Relaxed structures from a DFT study of Sn on C's site in SiC (F-43m)

They can include metastable forms, forms that only their symmetry keeps from distorting, and reference structures, such as a clean host or a free molecule. Many lattices were held, and may come from another functional.

A supercell with the defect (31 C, 32 Si and 1 Sn atoms, charge +2, net moment 2 μB), relaxed in r2SCAN:
64
Lattice="0 8.7081 0 -8.7081 0 0 0 0 8.7081" pbc="T T T"
Sn -7.619 1.09 1.089
C -3.265 1.089 1.089
C -5.384 3.324 1.098
C -1.146 3.324 1.08
C -7.619 5.443 1.089
C -3.265 5.443 1.089
C -5.384 7.562 1.08
C -1.146 7.562 1.098
Si -4.333 2.181 2.18
Si -6.528 4.376 2.18
Si -2.213 4.391 2.19
Si -4.318 6.496 2.19
Si -0.003 6.511 2.18
Si -2.198 8.706 2.18
Si -0.255 2.433 2.433
Si -6.276 8.454 2.433
C -5.384 1.099 3.324
C -1.146 1.08 3.324
C -7.61 3.324 3.324
C -3.267 3.272 3.272
C -5.436 5.442 3.272
C -1.094 5.445 3.272
C -7.629 7.562 3.324
C -3.264 7.614 3.272
Si -6.528 2.181 4.375
Si -2.213 2.19 4.391
Si -4.35 4.358 4.358
Si -0.012 4.391 4.391
Si -6.519 6.496 4.391
Si -2.18 6.528 4.358
Si -4.318 8.696 4.391
Si -0.003 8.706 4.375
C -7.619 1.089 5.443
C -3.265 1.089 5.443
C -5.436 3.272 5.441
C -1.094 3.272 5.444
C -7.619 5.443 5.443
C -3.265 5.443 5.443
C -5.436 7.614 5.444
C -1.094 7.614 5.441
Si -4.318 2.19 6.495
Si -0.003 2.181 6.51
Si -6.519 4.391 6.495
Si -2.18 4.358 6.528
Si -4.35 6.528 6.528
Si -0.012 6.496 6.495
Si -6.528 8.706 6.51
Si -2.213 8.696 6.495
C -5.384 1.08 7.562
C -1.146 1.099 7.562
C -7.629 3.324 7.562
C -3.264 3.272 7.614
C -5.436 5.445 7.614
C -1.094 5.442 7.614
C -7.61 7.562 7.562
C -3.267 7.614 7.614
Si -6.275 2.433 8.453
Si -0.255 8.454 8.453
Si -2.198 2.181 8.705
Si -4.318 4.391 8.696
Si -0.003 4.376 8.706
Si -6.528 6.511 8.705
Si -2.213 6.496 8.696
Si -4.333 8.706 8.705

A supercell with the defect (107 C, 108 Si and 1 Sn atoms, charge +2, net moment 2 μB), relaxed in r2SCAN:
216
Lattice="0 13.0622 0 -13.0622 0 0 0 0 13.0622" pbc="T T T"
Si -2.211 2.179 -0.001
Si -10.884 10.851 -0.001
Sn -11.949 1.113 1.064
C -7.615 1.091 1.087
C -3.274 1.086 1.091
C -5.443 3.27 1.089
C -1.139 3.314 1.081
C -9.71 3.353 1.085
C -11.972 5.448 1.087
C -7.586 5.477 1.09
C -3.287 5.463 1.083
C -9.793 7.62 1.089
C -5.441 7.621 1.088
C -1.093 7.618 1.09
C -11.977 9.789 1.091
C -7.6 9.776 1.083
C -3.296 9.766 1.097
C -9.749 11.924 1.081
C -1.167 11.896 1.103
C -5.445 11.97 1.09
Si -8.68 2.191 2.169
Si -4.365 2.181 2.182
Si -10.872 4.383 2.169
Si -6.524 4.365 2.178
Si -2.229 4.405 2.191
Si -8.698 6.539 2.178
Si -4.366 6.542 2.183
Si -0.002 6.537 2.179
Si -10.882 8.698 2.182
Si -6.521 8.697 2.183
Si -2.188 8.697 2.183
Si -8.658 10.833 2.191
Si -0.011 10.845 2.188
Si -4.366 10.875 2.183
Si -6.526 13.061 2.179
Si -2.218 13.052 2.188
Si -0.276 2.411 2.453
Si -10.651 12.787 2.453
C -9.749 1.096 3.316
C -5.445 1.088 3.27
C -1.167 1.074 3.344
C -11.967 3.314 3.316
C -7.614 3.271 3.27
C -3.277 3.271 3.275
C -9.792 5.449 3.27
C -5.443 5.447 3.271
C -1.096 5.451 3.273
C -11.975 7.618 3.27
C -7.616 7.62 3.271
C -3.272 7.617 3.272
C -9.792 9.786 3.275
C -5.445 9.791 3.272
C -1.099 9.784 3.276
C -11.988 11.896 3.344
C -7.611 11.967 3.273
C -3.279 11.964 3.276
Si -10.884 2.179 4.388
Si -6.524 2.183 4.36
Si -2.241 2.183 4.418
Si -8.704 4.359 4.357
Si -4.365 4.365 4.365
Si -0.014 4.405 4.406
Si -10.88 6.538 4.36
Si -6.53 6.532 4.359
Si -2.189 6.539 4.366
Si -8.698 8.698 4.365
Si -4.357 8.706 4.361
Si -0.006 8.697 4.365
Si -10.88 10.822 4.418
Si -6.524 10.874 4.366
Si -2.186 10.877 4.363
Si -8.658 13.049 4.406
Si -4.366 13.057 4.365
Si -0.011 13.052 4.395
C -9.793 3.27 5.448
C -5.443 3.27 5.447
C -7.618 5.444 5.443
C -3.27 5.445 5.447
C -9.793 7.619 5.447
C -5.444 7.619 5.446
C -1.095 7.617 5.449
C -7.618 9.793 5.447
C -3.27 9.793 5.447
C -5.445 11.968 5.449
C -11.977 1.086 5.451
C -7.6 1.095 5.464
C -3.296 1.081 5.473
C -1.098 3.271 5.454
C -11.968 5.463 5.464
C -11.982 9.766 5.473
C -9.792 11.965 5.454
C -1.099 11.964 5.456
Si -8.701 2.183 6.54
Si -4.368 2.182 6.545
Si -0.005 2.181 6.542
Si -10.88 4.362 6.54
Si -6.53 4.361 6.531
Si -2.188 4.365 6.542
Si -8.702 6.533 6.531
Si -4.358 6.534 6.535
Si -0.006 6.542 6.543
Si -10.881 8.695 6.545
Si -6.529 8.705 6.535
Si -2.184 8.706 6.534
Si -8.698 10.875 6.542
Si -4.357 10.879 6.534
Si -0.006 10.875 6.543
Si -10.882 13.058 6.542
Si -6.521 13.057 6.543
Si -2.188 13.057 6.543
C -9.793 1.089 7.62
C -5.441 1.089 7.618
C -1.093 1.088 7.622
C -11.974 3.27 7.62
C -7.613 3.272 7.616
C -3.27 3.27 7.62
C -5.442 5.445 7.619
C -1.094 5.447 7.62
C -9.791 5.45 7.616
C -11.974 7.621 7.618
C -7.617 7.621 7.619
C -3.269 7.619 7.621
C -9.793 9.793 7.62
C -5.444 9.794 7.621
C -1.095 9.791 7.622
C -11.975 11.97 7.622
C -7.616 11.969 7.62
C -3.272 11.968 7.622
Si -8.698 -0.001 8.701
Si -10.878 2.185 8.701
Si -6.516 2.183 8.693
Si -2.183 2.183 8.701
Si -8.695 4.368 8.696
Si -4.354 4.361 8.707
Si -0.001 4.365 8.701
Si -10.88 6.547 8.693
Si -6.527 6.536 8.704
Si -2.182 6.532 8.707
Si -8.702 8.709 8.707
Si -4.358 8.705 8.706
Si -0.006 8.697 8.698
Si -10.88 10.88 8.701
Si -6.53 10.88 8.707
Si -2.189 10.874 8.701
Si -4.366 13.057 8.698
Si -0.002 13.061 8.703
C -11.972 1.091 9.792
C -7.586 1.087 9.763
C -3.287 1.095 9.777
C -9.784 3.279 9.779
C -5.439 3.272 9.79
C -1.093 3.271 9.791
C -7.613 5.45 9.79
C -3.266 5.444 9.795
C -11.976 5.477 9.763
C -9.791 7.624 9.79
C -5.442 7.621 9.794
C -1.094 7.62 9.793
C -11.968 9.776 9.777
C -7.618 9.797 9.795
C -3.27 9.793 9.795
C -9.792 11.97 9.791
C -5.443 11.969 9.793
C -1.096 11.967 9.788
Si -8.645 2.19 10.822
Si -10.873 4.418 10.822
Si -0.014 10.833 10.835
Si -2.23 13.049 10.835
Si -10.872 0.008 10.857
Si -6.524 -0.001 10.875
Si -13.055 2.191 10.857
Si -4.363 2.183 10.878
Si -6.519 4.368 10.872
Si -2.18 4.359 10.881
Si -8.695 6.544 10.872
Si -4.354 6.533 10.879
Si -0.001 6.539 10.875
Si -10.88 8.7 10.878
Si -6.53 8.709 10.879
Si -2.188 8.698 10.875
Si -8.704 10.883 10.881
Si -4.365 10.875 10.875
C -9.71 1.093 11.887
C -1.139 1.096 11.926
C -11.97 3.353 11.887
C -11.967 11.924 11.926
C -5.443 1.089 11.97
C -7.602 3.279 11.961
C -3.271 3.27 11.97
C -1.093 5.449 11.969
C -9.784 5.46 11.961
C -5.439 5.45 11.968
C -11.974 7.62 11.97
C -7.613 7.624 11.968
C -3.27 7.619 11.97
C -9.793 9.791 11.97
C -5.443 9.793 11.97
C -1.098 9.786 11.969
C -7.614 11.97 11.969
C -3.277 11.965 11.969
Si -10.625 2.438 12.802
Si -0.276 12.787 12.829
Si -8.68 0.008 13.049
Si -13.055 4.383 13.049
Si -8.645 4.418 13.05
Si -6.524 2.185 13.055
Si -4.363 4.362 13.057
Si -10.878 6.539 13.055
Si -6.516 6.547 13.057
Si -2.183 6.538 13.057
Si -8.701 8.7 13.057
Si -4.368 8.695 13.058
Si -0.005 8.698 13.059
Si -2.241 10.822 13.057
Si -6.524 10.88 13.057
Si -4.365 13.058 13.059

A supercell with the defect (31 C, 32 Si and 1 Sn atoms, charge +2, net moment 2 μB), relaxed in HSE06 with r2SCAN's correction to the forces for the k-mesh:
64
Lattice="0 8.6873 0 -8.6873 0 0 0 0 8.6873" pbc="T T T"
Sn -7.6 1.09 1.085
C -3.26 1.086 1.088
C -5.373 3.317 1.098
C -1.145 3.313 1.078
C -7.604 5.429 1.088
C -3.26 5.43 1.088
C -5.376 7.545 1.078
C -1.147 7.543 1.098
Si -4.324 2.176 2.174
Si -6.513 4.366 2.174
Si -2.208 4.381 2.184
Si -4.308 6.481 2.184
Si -0.003 6.497 2.175
Si -2.193 8.686 2.175
Si -0.261 2.432 2.433
Si -6.258 8.428 2.433
C -5.376 1.095 3.316
C -1.147 1.075 3.318
C -7.594 3.313 3.316
C -3.261 3.263 3.266
C -5.426 5.428 3.266
C -1.094 5.43 3.266
C -7.614 7.543 3.318
C -3.259 7.595 3.266
Si -4.34 4.349 4.347
Si -2.176 6.514 4.348
Si -6.513 2.176 4.364
Si -2.209 2.185 4.381
Si -0.012 4.381 4.38
Si -6.504 6.48 4.381
Si -4.308 8.677 4.38
Si -0.003 8.686 4.365
C -7.604 1.086 5.432
C -3.26 1.085 5.432
C -5.426 3.263 5.43
C -1.094 3.263 5.433
C -7.604 5.43 5.432
C -3.26 5.429 5.432
C -5.426 7.595 5.433
C -1.094 7.595 5.431
Si -6.513 -0.001 6.495
Si -4.307 2.186 6.478
Si -0.003 2.176 6.495
Si -2.175 4.349 6.512
Si -6.504 4.383 6.478
Si -4.34 6.514 6.512
Si -0.012 6.481 6.48
Si -2.208 8.677 6.48
C -5.373 1.076 7.544
C -1.144 1.096 7.548
C -7.613 3.317 7.544
C -7.594 7.545 7.548
C -3.259 3.263 7.598
C -5.426 5.431 7.598
C -1.094 5.428 7.598
C -3.261 7.595 7.598
Si -6.255 2.434 8.426
Si -0.261 8.428 8.43
Si -4.324 -0.001 8.685
Si -2.193 2.176 8.685
Si -4.307 4.383 8.675
Si -0.003 4.366 8.685
Si -6.513 6.497 8.685
Si -2.209 6.48 8.676

A supercell with the defect (31 C, 32 Si and 1 Sn atoms, charge +2, net moment 2 μB), relaxed in PBEsol with r2SCAN's correction to the forces for the k-mesh:
64
Lattice="0 8.7165 0 -8.7165 0 0 0 0 8.7165" pbc="T T T"
Sn -7.63 1.089 1.093
C -3.271 1.089 1.092
C -5.394 3.324 1.107
C -1.153 3.329 1.079
C -7.629 5.447 1.092
C -3.271 5.448 1.091
C -5.389 7.566 1.079
C -1.148 7.57 1.103
Si -2.198 -0.001 2.182
Si -4.338 2.182 2.184
Si -6.536 4.38 2.184
Si -2.216 4.397 2.193
Si -4.322 6.502 2.193
Si -0.003 6.52 2.182
Si -0.259 2.445 2.438
Si -6.273 8.459 2.438
C -5.389 1.102 3.332
C -1.148 1.078 3.327
C -7.617 3.329 3.332
C -3.272 3.275 3.277
C -5.444 5.447 3.277
C -1.097 5.45 3.276
C -7.64 7.57 3.327
C -3.269 7.621 3.276
Si -0.003 -0.001 4.377
Si -6.535 2.183 4.379
Si -2.215 2.194 4.394
Si -4.355 4.363 4.363
Si -0.014 4.397 4.395
Si -6.525 6.504 4.394
Si -2.183 6.536 4.362
Si -4.322 8.705 4.395
C -3.271 5.448 5.45
C -1.097 7.621 5.448
C -7.629 1.089 5.45
C -3.271 1.09 5.45
C -5.445 3.273 5.451
C -1.098 3.275 5.451
C -7.629 5.448 5.45
C -5.444 7.621 5.451
Si -4.324 2.193 6.502
Si -0.005 2.182 6.517
Si -6.526 4.395 6.502
Si -2.184 4.363 6.534
Si -4.355 6.534 6.534
Si -0.014 6.502 6.501
Si -6.536 8.714 6.517
Si -2.216 8.705 6.5
C -5.394 1.074 7.573
C -1.153 1.102 7.568
C -7.644 3.324 7.573
C -3.272 3.273 7.624
C -5.445 5.447 7.624
C -1.098 5.446 7.623
C -7.617 7.566 7.568
C -3.272 7.621 7.623
Si -6.272 2.447 8.451
Si -0.259 8.46 8.452
Si -2.2 2.183 8.714
Si -4.324 4.395 8.705
Si -0.005 4.38 8.715
Si -6.535 6.519 8.714
Si -2.215 6.504 8.704
Si -4.338 8.714 8.715
